At the MACE-MPA-0 (machine-learned potential) level, tetragonal Pb2ZnBa (I4/mmm) (uniaxial strain ∥ [110]: +1.5%) shows an E(ε) − E(0) of 0.649 meV/atom and a uniaxial stress σ (positive in tension) of 0.438 GPa.

According to MACE-MPA-0 (machine-learned potential), cubic GaW3 (Pm-3n) has an average volume per atom of 15.6 Å^3/atom.

At the MACE-MPA-0 (machine-learned potential) level, monoclinic Ca2Si3O8 (C2/m) shows a G_Hill of 69.79 GPa, a VRH-averaged elastic modulus E of 183.2 GPa, a ν_H of 0.312, a polycrystalline longitudinal elastic wave velocity v_l of 8.564 km/s, a v_t (polycrystal) of 4.474 km/s and a θ_D from the mean sound velocity of 676.0 K.

At the MACE-MPA-0 (machine-learned potential) level, La4RhAu2In (R-3m) (remark: without LO-TO splitting) shows a top zone-centre optical mode of 105 1/cm.

At the r2SCAN meta-GGA level, triclinic Ni2UP2O10 (P-1) (remark: without LO-TO splitting) shows a top zone-centre optical mode of 1093 1/cm.

At the PBEsol+DMFT level, tetragonal Al5Mn2Mo (I4/mmm) (uniaxial strain ∥ [100]: -1.5%) shows a largest screened d-shell local moment in the paramagnetic phase of 2.281 Bohr magnetons and a maximum equal-time d-shell moment of 2.780 Bohr magnetons.

According to MN15-L, tetragonal InPt2Cr (P4/mmm) (biaxial ε_∥ = -2.4%, (001) plane) has a maximum site-projected spin moment of 3.986 Bohr magnetons.

At the MACE-MPA-0 (machine-learned potential) level, hexagonal AuAgEu2As2 (P-6m2) (uniaxial strain ∥ [1-100]: +2%) shows an average volume per atom of 24.4 Å^3/atom.

At the rVV10 level, C5FeO5 (C2/c) (at 2 GPa) shows an average volume per atom of 13.5 Å^3/atom. As measured, C5FeO5 (C2/c) at ambient pressure has a volume of 16.01 Å³/atom (diffraction).

At the MACE-MPA-0 (machine-learned potential) level, IrAlO4 (Pmmm) (Pmmm order with 0% unlike pairs) shows a ΔE relative to the I41md configuration of 91.65 meV/atom.

According to DFT-LDA, C15 HfCo2 (Fd-3m) has an average volume per atom of 12.6 Å^3/atom. When HfCo2 (Fd-3m) is measured, the volume is 13.68 Å³/atom (diffraction).

At the PET-OMAD-S (machine-learned potential) level, Mg2ZnBN3 (I4/mmm) shows a G_Hill of 54.47 GPa, a VRH-averaged elastic modulus E of 142.4 GPa, a C11 of 188.4 GPa, a C12 of 112.4 GPa, a C13 of 64.20 GPa and a C33 of 249.9 GPa.